Computed values

According to revPBE0, the Sn_Sc defect in thortveitite-type Sc2Ge2O7 (1 in 6) has a calculated widest gap near the Fermi level of 2.904 eV, a calculated gap between filled and empty levels of 1.783 eV, a net spin moment of the cell of 1 μB and a largest spin moment on one atom of 0.252 μB.

According to DD-RSH-CAM, InAsS4 in I-4 has a calculated widest gap near the Fermi level of 3.525 eV and a calculated gap between filled and empty levels of 3.525 eV.

According to PBEsol, the Zn_In defect in InGaAl4P6 in P3m1 (1 in 4) (remark: doubtful: the moment doesn't fit the electron count, so bands are partly filled on this k-mesh) has a calculated widest gap near the Fermi level of 0.951 eV and a calculated gap between filled and empty levels of 0.000 eV.

According to r2SCAN, GaAlPAs in Pmm2 has a calculated widest gap near the Fermi level of 1.561 eV and a calculated gap between filled and empty levels of 1.561 eV.

According to HSE06, the H_O defect in Ba2ZrSnO6 in I4/mmm (1 in 18) (remark: doubtful: a hybrid seldom loses a moment, so this one has probably kept a false state from its start) has a calculated widest gap near the Fermi level of 3.886 eV, a calculated gap between filled and empty levels of 0.000 eV, a net spin moment of the cell of 0.000 μB and a largest spin moment on one atom of 0.000 μB. Measurements on undoped BaZr0.5Sn0.5O3 (alloy, Pm-3m) find a band gap of 4.2 eV (UV-vis diffuse reflectance at room temperature).

According to HSE06, the neutral Hg_Zn defect in Hg3ZnS2Se2 in Cmm2 (32-atom cell) has a calculated widest gap near the Fermi level of 0.523 eV and a calculated gap between filled and empty levels of 0.523 eV.

At the MS2 level, the neutral Va_Br defect in CsScCdBr6 in P312 (27-atom cell) shows a calculated widest gap near the Fermi level of 3.302 eV and a calculated gap between filled and empty levels of 0.220 eV.

According to GW (G0W0 from r2SCAN), the neutral Al_In defect (site 2 of 2) in In6AlSb7 in R3 (42-atom cell) has a calculated widest gap near the Fermi level of 0.555 eV and a calculated gap between filled and empty levels of 0.555 eV.

At the HSE06 level, Rb2CoI4 in P21/m shows a calculated widest gap near the Fermi level of 3.019 eV, a calculated gap between filled and empty levels of 3.019 eV and a largest spin moment on one atom of 2.549 μB.

At the LDA level, the Pb_Al defect (site 2 of 2) in KAlS2 in C2 (1 in 8) shows a calculated widest gap near the Fermi level of 2.560 eV and a calculated gap between filled and empty levels of 0.070 eV.

At the r2SCAN level, a B-for-Zn substitution in wurtzite zinc selenide in P6<sub>3</sub>mc, #186 (1 out of 18) shows a calculated widest gap near the Fermi level of 1.794 eV and a calculated gap between filled and empty levels of 0.000 eV. Measurements on undoped ZnSe (wurtzite, P63mc) find a band gap of 2.8 eV.

At the r2SCAN+rVV10 level, the Co_Ge defect in 2H-Ge (1 in 48) shows a calculated widest gap near the Fermi level of 0.241 eV and a calculated gap between filled and empty levels of 0.000 eV.

According to HSE12, Fr3FeF6 in Fm-3m has a calculated widest gap near the Fermi level of 6.069 eV, a calculated gap between filled and empty levels of 6.069 eV and a largest spin moment on one atom of 4.309 μB.

At the r2SCAN+D3(BJ) level, the Pt_Ge defect in ilmenite-type ZnGeO3 (1 in 8) shows a calculated widest gap near the Fermi level of 2.637 eV and a calculated gap between filled and empty levels of 2.637 eV.

According to r2SCAN, Mg2Cd2S3Te in R3m has a calculated widest gap near the Fermi level of 0.981 eV and a calculated gap between filled and empty levels of 0.981 eV.

According to r2SCAN+D3(BJ)-ATM, the As_O defect in zircon (ZrSiO4) (1 in 32) (remark: doubtful) has a calculated widest gap near the Fermi level of 1.590 eV. When undoped ZrSiO4 (I41/amd) is measured, the band gap is 7.1 eV (estimate from synchrotron-excited luminescence spectra).

According to PBEsol, MgS in Pmmn has a calculated widest gap near the Fermi level of 3.240 eV and a calculated gap between filled and empty levels of 3.240 eV.

According to B3LYP, the Al_Ga defect (site 6 of 8) in ordered GaP0.875As0.125 in P3m1 (1 in 24) has a calculated widest gap near the Fermi level of 2.369 eV and a calculated gap between filled and empty levels of 2.369 eV.

At the AK13 level, the neutral O_i defect in InAl5P2As4 in Pm (24-atom cell) shows a calculated widest gap near the Fermi level of 2.345 eV and a calculated gap between filled and empty levels of 2.345 eV.

According to optB88-vdW, the P_Te defect (site 3 of 4) in BiTe2 in C2/m (1 in 24) has a calculated widest gap near the Fermi level of 0.374 eV and a calculated gap between filled and empty levels of 0.000 eV.

At the LDA level, Pb3Zr2TiO9 in P3m1 shows a calculated widest gap near the Fermi level of 2.756 eV and a calculated gap between filled and empty levels of 2.756 eV.

At the PBEsol level, the Zn_Mg defect in BaMgF4 in Cmc21 (1 in 4) shows a calculated widest gap near the Fermi level of 5.949 eV and a calculated gap between filled and empty levels of 5.949 eV. In the lab, undoped BaMgF4 (Cmc21) shows an optical gap of 9.5 eV (absorption onset from transmission and excitation spectra).

According to LDA, InGa3Al2As6 in P1 has a calculated widest gap near the Fermi level of 0.230 eV and a calculated gap between filled and empty levels of 0.230 eV.

At the r2SCAN level, Han purple (BaCuSi2O6) in I4/mmm shows a calculated widest gap near the Fermi level of 1.679 eV and a calculated gap between filled and empty levels of 1.452 eV.

According to HISS, Ni2B2ClF9 in P1 (far pair) (remark: not the ground state) has a calculated widest gap near the Fermi level of 6.082 eV, a calculated gap between filled and empty levels of 6.082 eV, a net spin moment of the cell of 8 μB and a largest spin moment on one atom of 1.812 μB.

According to HSE06, Cd5CuZnSTe6 in P1 (far pair) has a calculated widest gap near the Fermi level of 1.273 eV and a calculated gap between filled and empty levels of 0.000 eV.

At the HSE06 level, Lu substituting for Sr in SrMg5Bi4 in P-3m1 (1 in 4) (remark: doubtful: the k-mesh, or the interpolation on it, may be too coarse) shows a calculated widest gap near the Fermi level of 0.418 eV.

At the HISS level, the Nb_V defect in MgVO3 in Cmcm (1 in 8) (remark: doubtful) shows a calculated widest gap near the Fermi level of 2.663 eV.

According to HSE06, In substituting for B in Mg3BN3 in P4/mmm (1 in 8) (remark: doubtful) has a calculated widest gap near the Fermi level of 1.123 eV.

At the r2SCANh level, the Mn_Zn defect (site 3 of 4) in Cd3Zn4O7 in Cm (1 in 12) (remark: doubtful) shows a calculated widest gap near the Fermi level of 0.502 eV and a calculated gap between filled and empty levels of 0.502 eV.

According to HSE06, InGa3Al4As8 in Pm has a calculated widest gap near the Fermi level of 1.599 eV and a calculated gap between filled and empty levels of 1.599 eV.

At the PBEsol level, a neutral In vacancy (next to 4 P) in In2Ga3P4As in Cm (30-atom cell) shows a calculated widest gap near the Fermi level of 0.787 eV and a calculated gap between filled and empty levels of 0.000 eV.